## Sr2ZnSnO5 (Cmc21)
r2SCAN shifted to the HSE06 gap results
refractive index at long wavelengths: 1.91
electronic permittivity: 3.63
refractive index at 589 nm: 1.94
birefringence at long wavelengths: 0.054
birefringence at 589 nm: 0.055
Abbe number: 32

## C10H10Br2N2O3 (P-1)
r2SCAN+rVV10 shifted to the HSE06 gap results
refractive index at long wavelengths: 1.75
electronic permittivity: 3.05
refractive index at 589 nm: 1.79
birefringence at long wavelengths: 0.307
birefringence at 589 nm: 0.352
Abbe number: 25

## TlSO2Br (Pmmn)
r2SCAN+rVV10 shifted to the HSE06 gap results
refractive index at long wavelengths: 2.17
electronic permittivity: 4.71
refractive index at 589 nm: 2.42
birefringence at long wavelengths: 0.455
birefringence at 589 nm: 0.868
onset of direct absorption at 1 per μm: 2.68 eV

## Ga2HfCl6 (P-31m)
r2SCAN+rVV10 shifted to the HSE06 gap results
refractive index at long wavelengths: 1.99
electronic permittivity: 3.95
refractive index at 589 nm: 2.07
birefringence at long wavelengths: 0.177
birefringence at 589 nm: 0.229
Abbe number: 15

## Mg30CoCrO32 (P4/mmm)
r2SCAN+U shifted to the HSE06 gap results
refractive index at long wavelengths: 1.76
electronic permittivity: 3.10
refractive index at 589 nm: 1.80
birefringence at long wavelengths: 0.062
birefringence at 589 nm: 0.117
onset of direct absorption at 1 per μm: 2.89 eV

## (ClO2)NbF6 (Pmmn)
r2SCAN+rVV10 shifted to the HSE06 gap results
refractive index at long wavelengths: 1.67
electronic permittivity: 2.80
refractive index at 589 nm: 1.71
birefringence at long wavelengths: 0.158
birefringence at 589 nm: 0.169
Abbe number: 27

## CoPaNpS4 (P-1)
r2SCAN shifted to the HSE06 gap results
refractive index at long wavelengths: 3.82
electronic permittivity: 14.6
refractive index at 589 nm: 3.32
birefringence at long wavelengths: 1.292
birefringence at 589 nm: 0.648
onset of direct absorption at 1 per μm: 1.15 eV

## KMnPO4 (P-1)
r2SCAN+U shifted to the HSE06 gap results
refractive index at long wavelengths: 1.59
electronic permittivity: 2.52
refractive index at 589 nm: 1.60
birefringence at long wavelengths: 0.007
birefringence at 589 nm: 0.008
Abbe number: 62

## Sr2(C2HO4)2(C2O4)·2H2O (P21/c)
r2SCAN+rVV10 shifted to the HSE06 gap results
refractive index at long wavelengths: 1.60
electronic permittivity: 2.56
refractive index at 589 nm: 1.61
birefringence at long wavelengths: 0.097
birefringence at 589 nm: 0.105
Abbe number: 54

## CuGa5Se8 (P-42m)
r2SCAN shifted to the HSE06 gap results
refractive index at long wavelengths: 2.69
electronic permittivity: 7.23
refractive index at 589 nm: 2.97
birefringence at long wavelengths: 0.089
birefringence at 589 nm: 0.200
onset of direct absorption at 1 per μm: 1.66 eV
experimental value: refractive index 2.67 (polycrystal, at 1550 nm, 295 K, spectroscopic ellipsometry at 0.8 eV), electronic permittivity 7 (polycrystal, 295 K, Sellmeier fit to ellipsometric refractive index)

## PrPmV2O8 (I-4m2)
r2SCAN shifted to the HSE06 gap results
refractive index at long wavelengths: 2.00
electronic permittivity: 4.01
refractive index at 589 nm: 2.05
birefringence at long wavelengths: 0.162
birefringence at 589 nm: 0.176
Abbe number: 29

## SrVSbO6 (P-31c)
r2SCAN shifted to the HSE06 gap results
refractive index at long wavelengths: 2.09
electronic permittivity: 4.39
refractive index at 589 nm: 2.20
birefringence at long wavelengths: 0.134
birefringence at 589 nm: 0.157
Abbe number: 13

## Ba2AgInTe5 (Cmc21)
r2SCAN+rVV10 shifted to the HSE06 gap results
refractive index at long wavelengths: 3.00
electronic permittivity: 8.98
refractive index at 589 nm: 3.54
birefringence at long wavelengths: 0.734
birefringence at 589 nm: 1.463
onset of direct absorption at 1 per μm: 1.31 eV

## Pb3As2Te2S4 (R-3m)
r2SCAN shifted to the HSE06 gap with spin–orbit coupling results
refractive index at long wavelengths: 4.84
electronic permittivity: 23.4
refractive index at 589 nm: 5.75
birefringence at long wavelengths: 0.303
birefringence at 589 nm: 0.267
onset of direct absorption at 1 per μm: 0.64 eV

## PuClF2 (Cmcm)
r2SCAN shifted to the HSE06 gap results
refractive index at long wavelengths: 1.76
electronic permittivity: 3.09
refractive index at 589 nm: 1.79
birefringence at long wavelengths: 0.147
birefringence at 589 nm: 0.176
Abbe number: 28

## Na3Cr2SbTe6 (C2/m)
r2SCAN+rVV10 shifted to the HSE06 gap results
refractive index at long wavelengths: 3.57
electronic permittivity: 12.7
refractive index at 589 nm: 4.06
birefringence at long wavelengths: 0.616
birefringence at 589 nm: 0.690
onset of direct absorption at 1 per μm: 0.69 eV

## RbTl2VSe4 (I-42m)
r2SCAN+rVV10 shifted to the HSE06 gap results
refractive index at long wavelengths: 2.73
electronic permittivity: 7.45
refractive index at 589 nm: 3.26
birefringence at long wavelengths: 0.382
birefringence at 589 nm: 0.707
onset of direct absorption at 1 per μm: 2.29 eV

## La12Sn5S28 (P1)
r2SCAN+rVV10 shifted to the HSE06 gap results
refractive index at long wavelengths: 2.56
electronic permittivity: 6.56
refractive index at 589 nm: 2.74
birefringence at long wavelengths: 0.016
birefringence at 589 nm: 0.024
onset of direct absorption at 1 per μm: 2.53 eV

## Bi4In9Ga3S24 (Pm)
r2SCAN shifted to the HSE06 gap with spin–orbit coupling results
refractive index at long wavelengths: 2.74
electronic permittivity: 7.50
refractive index at 589 nm: 3.04
birefringence at long wavelengths: 0.094
birefringence at 589 nm: 0.146
onset of direct absorption at 1 per μm: 2.47 eV

## Cs3Tm(PO4)2 (P-3m1)
r2SCAN shifted to the HSE06 gap results
refractive index at long wavelengths: 1.68
electronic permittivity: 2.82
refractive index at 589 nm: 1.70
birefringence at long wavelengths: 0.027
birefringence at 589 nm: 0.028
Abbe number: 65

## CaS2O7 (P-1)
r2SCAN shifted to the HSE06 gap results
refractive index at long wavelengths: 1.49
electronic permittivity: 2.22
refractive index at 589 nm: 1.50
birefringence at long wavelengths: 0.014
birefringence at 589 nm: 0.014
Abbe number: 75

## RbSr2Cr2F11 (I4/mmm)
r2SCAN+U shifted to the HSE06 gap results
refractive index at long wavelengths: 1.48
electronic permittivity: 2.18
refractive index at 589 nm: 1.48
birefringence at long wavelengths: 0.002
birefringence at 589 nm: 0.001
Abbe number: 80

## Na2CoSe2 (Ibam)
r2SCAN shifted to the HSE06 gap results
refractive index at long wavelengths: 2.12
electronic permittivity: 4.50
refractive index at 589 nm: 2.24
birefringence at long wavelengths: 0.163
birefringence at 589 nm: 0.216
Abbe number: 11

## AcZn2PN4 (I-42m)
r2SCAN shifted to the HSE06 gap results
refractive index at long wavelengths: 2.36
electronic permittivity: 5.57
refractive index at 589 nm: 2.44
birefringence at long wavelengths: 0.091
birefringence at 589 nm: 0.096
Abbe number: 24